Y3ZnN (Pm-3m) by r2SCAN => shear modulus G 66 GPa, Young's modulus (Y) 158 GPa
A15 Nb3Ga (Pm-3n), compare: mixture by RPBE => V_RPBE 17.71 Å3/atom, RPBE formation energy -0.178 eV/atom [experiment: volume = 17.21 Å³/atom (diffraction)]
2H-SiC (P63mc), Ni on Si's site by r2SCAN, against HSE06's band edges => donor level below the CBM 2.44 eV, acceptor ionization energy 1.15 eV, min(ET − EV, EC − ET) for the deepest defect level 1.15 eV
alpha-copper(II) iodate by r2SCAN+U+rVV10 => B0 43 GPa
Ag2GeTeS2 (Cc) by r2SCAN+rVV10 => ρ 5.42 g/cm^3, energy above the convex hull of competing phases 58 meV per atom, E_coh per atom 3.36 eV/atom
Ac3Pt5(10-10) surface (P-62m) by r2SCAN => surface energy γ 1.05 J/m^2
D023 hafnium trialuminide (I4/mmm) by r2SCAN => shear modulus G 91 GPa, Young's modulus (Y) 216 GPa
chalcopyrite copper gallium telluride(111) surface (I-42d) by r2SCAN (remark: may be polar) => surface energy γ 0.48 J/m^2
RhHf6Mo11O48 (Cm) by HSE06 => calculated electronic band gap 1.92 eV
Ti2PSe2 (R-3m) by rev-vdW-DF2 => E_f -1.18 eV/atom
Pd5Se2(310) surface (C2/c) by r2SCAN => surface energy γ 0.70 J/m^2
Cu2BeGeS4 (I-42m) by HSE06 => energy cost of the most favourable interchange of two atoms of different species 0.23 eV
WSe2 (P63/mmc), As on Se's site by a hydrogen-like model (on r2SCAN+rVV10's band mass) (remark: a hydrogen-like estimate) => min(ET − EV, EC − ET) for the deepest defect level 0.09 eV, arsenic acceptor depth relative to the valence band edge 0.09 eV
TiSn5O12 (Cmmm) by r2SCAN => volume per atom 11.8 Å3/atom
TaSe5 (Cmcm), spin-paired calculation by r2SCAN+D4 => volume per atom 25.1 Å3/atom
CaSi7P10 (P1) by HSE06 => calculated min. direct gap 1.70 eV